DFT results

When Nb2SbO7F (Cmmm, #65) ((001) biaxial strain, ε = -1.5%) is calculated with HSE, the largest F–ligand distance in the first coordination shell is 2.061 Å and the out-of-plane strain normal to (001) is 0.235 %.

When CoPdSi (P4/nmm) is calculated with MS-B86bl, the density of states within about 0.2 eV of the Fermi energy is 0.458 states/eV per atom.

We ran PBE0 on GaAlS3 (Cmc2_1, #36) ((010) biaxial strain, ε = -0.75%) and found that its calculated direct band gap is 4.509 eV.

When Zr2NbMn2 (Immm, #71) is calculated with HSE, the V/N is 17 Å3/atom.

When ZrSiC2 (P6_3mc, #186) is calculated with B3LYP, the calculated direct band gap is 2.075 eV.

We ran HSE on LiNi2 (Imma, #74) and found that its density of states within about 0.4 eV of the Fermi energy is 0.191 states/eV per atom, its spin polarization P close to the Fermi level is 14.49 % and its largest local spin magnetic moment μ_spin is 1.028 μ_B.

When TiNb2WC4 (R3m, #160) is calculated with r²SCAN, the density of states within about 0.2 eV of the Fermi energy is 0.335 states/eV per atom, the G_H is 213.8 GPa, the modulus of elasticity (Hill average) is 523.1 GPa, the C11 is 595.4 GPa, the C12 is 160.5 GPa and the C13 is 191.5 GPa.

When Ti5TaSb2 (P-4m2) (+1% uniaxial strain along [001]) is calculated with MACE-MPA-0 (machine-learned potential), the E_strain is 1.094 meV atom⁻¹ and the uniaxial stress (+ tensile, − compressive) is 1.971 GPa.

We ran GGA-PBEsol on CeLi2Zn3 (P6/mmm, #191) and found that its spin polarization P close to the Fermi level is 55.90 % and its largest local spin magnetic moment μ_spin is 0.741 μ_B.

When La2PdCu (P4/mmm, #123) is calculated with PET-OMAD-S (machine-learned potential) (remark: without LO-TO splitting), the highest optical phonon frequency at Γ is 113 1/cm.

When V2GaS4 (Fd-3m) is calculated with r²SCAN (remark: not the ground state), the spin polarization P close to the Fermi level is 95.94 %, the C11 is 74.82 GPa, the C12 is 109.4 GPa, the C44 is -1.45 GPa and the largest local spin magnetic moment μ_spin is 2.192 μ_B.

We ran vdW-DF3-opt2 on SbS (P-3m1) (+1% biaxial strain in the (0001) plane) and found that its E_strain is 1.406 meV atom⁻¹ and its average in-plane stress (σ_xx + σ_yy)/2 (tensile > 0) is 0.891 GPa.

When Sc6CuTeSe (P-6, #174) is calculated with r²SCAN, the unit-cell parameter a is 7.641 Å, the c lattice constant is 3.719 Å, the D_calc is 4.767 g/cm^3 and the avg. NN distance r_NN is 2.803 Å.

When Kr (Fm-3m, #225) is calculated with rVV10, the energy at which optical absorption first reaches 10 per micrometre is 7.470 eV, the 589 nm reflectivity is 4.514 %, the refractive index n (λ = 589 nm) is 1.540, the imaginary part of the refractive index at 589 nm is 0.000, the refractive index n (λ = 193 nm) is 1.750 and the imaginary part of the refractive index at 193 nm is 0.000. As measured, Kr (solid, Fm-3m) has a refractive index of 1.367 (at 589 nm, 67 K).

When tetragonal SiS2 (at 6 GPa) is calculated with HSE, the calculated direct band gap is 3.422 eV and the hole eff. mass (directional harmonic avg.) is 0.946 mₑ.

When Hf6NO (R-3, #148) is calculated with SevenNet-0 (machine-learned potential), the bulk elastic modulus is 126 GPa.

We ran HSE06@PBE on ordered Mg0.5Zn0.5Se (P3m1, #156) and found that its calculated band-gap energy is 2.6 eV.

When Sr2LuInTe4 (Imma, #74) (C2/m chemical order, 62% hetero-pairs) is calculated with r²SCAN, the density of states within about 0.4 eV of the Fermi energy is 0.156 states/eV per atom and the total energy minus that of the P2/m configuration in which 46% of pairs are unlike is -4.691 meV atom⁻¹.

When TiAlO3 (Pnma) (+1.5% biaxial strain in the (001) plane) is calculated with PET-OMat-S (machine-learned potential), the E_strain is 4.921 meV atom⁻¹ and the average in-plane stress (σ_xx + σ_yy)/2 (tensile > 0) is 5.467 GPa.

When SnPbSSe (Pmmn, #59) is calculated with GGA-PBEsol, the D_calc is 7.017 g/cm^3, the avg. NN distance r_NN is 2.901 Å, the unit-cell parameter a is 4.162 Å, the unit-cell edge length b is 5.948 Å, the c lattice constant is 8.355 Å and the ⟨d⟩ from the Pb site to its 6 NNs is 2.987 Å.

When beta-Mg2P2O7 is calculated with HSE, the energy at which optical absorption first reaches 10 per micrometre is 9.421 eV, the 589 nm reflectivity is 5.067 %, the refractive index n (λ = 589 nm) is 1.581, the imaginary part of the refractive index at 589 nm is 0.000, the refractive index n (λ = 193 nm) is 1.689 and the imaginary part of the refractive index at 193 nm is 0.000. Experimentally, Mg2P2O7 (monoclinic, P21/c) has a refractive index of 1.604 (at 589 nm).

When VCu2 (Immm, #71) is calculated with r²SCAN (remark: without LO-TO splitting), the highest optical phonon frequency at Γ is 265 1/cm.

We ran GGA-PBEsol on NaScPb2O6 (R3) (remark: without LO-TO splitting) and found that its highest optical phonon frequency at Γ is 565 1/cm.

When Fe5B2Si (I4/mcm, #140) (at 12 GPa) is calculated with BEEF-vdW, the net magnetic moment μ is 1.0 Bohr magnetons per atom. In experiments on Fe5B2Si (tetragonal Cr5B3-type, I4/mcm) at ambient pressure, the saturation moment per atom is 1.169 μB (powder, 10 K, M(H) magnetisation).

We ran G0W0+BSE on Xe (Im-3m) (at 0.5 GPa) and found that its binding energy of the first direct exciton is 1.196 eV, its energy of the first bright exciton is 8.431 eV, its energy at which optical absorption first reaches 10 per micrometre is 8.179 eV, its 589 nm reflectivity is 4.713 %, its refractive index n (λ = 589 nm) is 1.555 and its refractive index n (λ = 193 nm) is 1.801. When Xe (solid, Fm-3m) at ambient pressure is measured, the exciton binding energy is 1 eV (Frenkel exciton, gap minus lowest exciton energy) and the refractive index is 1.485 (at 589 nm, 80 K).

We ran HSE12s on Fe3CoPtNi7 (Pmmm, #47) ((001) biaxial strain, ε = +1%) and found that its calculated band-gap energy is 0.0 eV.

When GeS2 (P2_1/c, #14) (cell parameters taken from SiS2) is calculated with GGA-PBEsol, the effective mass of electrons is 0.85 mₑ.

We ran r²SCAN on TaCoNiGa (F-43m, #216) (remark: doubtful: a missing or small moment may come from starting with too little spin, or none) and found that its bulk elastic modulus is 222 GPa.

When La6CoSn2 (P-62m, #189) ((0001) biaxial strain, ε = -1.5%) is calculated with r²SCAN+rVV10, the V/N is 30 Å3/atom.

We ran HSE on Mn3As (Pm-3n) and found that its calculated band-gap energy is 0.0 eV.

We ran HSE on ordered TiFeRhGa0.5Al0.5 (P-4m2, #115) and found that its bulk elastic modulus is 216 GPa.

We ran GGA-PBEsol on Mg3Al2SiO8 (Cm, #8) ((010) biaxial strain, ε_∥ = +1%, ε_⊥ = 0) and found that its hole eff. mass (directional harmonic avg.) is 3.712 mₑ, its E_strain is 1.921 meV atom⁻¹ and its average in-plane stress (σ_xx + σ_yy)/2 (tensile > 0) is 3.458 GPa.